Calculated properties

PET-OMat-S (machine-learned potential) predicts that Hf2MnFe3 in No. 166 has a Hill shear modulus of 62.81 GPa, an E_VRH of 161.9 GPa, a single-crystal elastic constant C11 of 239.2 GPa, a single-crystal elastic constant C12 of 105.8 GPa, a single-crystal elastic constant C13 of 73.54 GPa and a single-crystal elastic constant C33 of 184.3 GPa. CHGNet 0.3.0+D3(BJ) (machine-learned potential) gives δ-GaSe in P63mc (+4.5% shear strain between [1-100] and [11-20]) an energy relative to the unstrained structure of 1.764 meV/atom and a τ_shear of 0.598 GPa. r2SCAN+D3(BJ) gives AsS in No. 15 (at 6 GPa) a volume per atom of 20.2 Å3/atom. When AsS (C2/c) at ambient pressure is measured, the volume is 25.08 Å³/atom (diffraction). DFT (LDA) predicts that Ta2NbRu3 in P4/mmm (at 20 GPa) has a computed bandgap of 0.00 eV.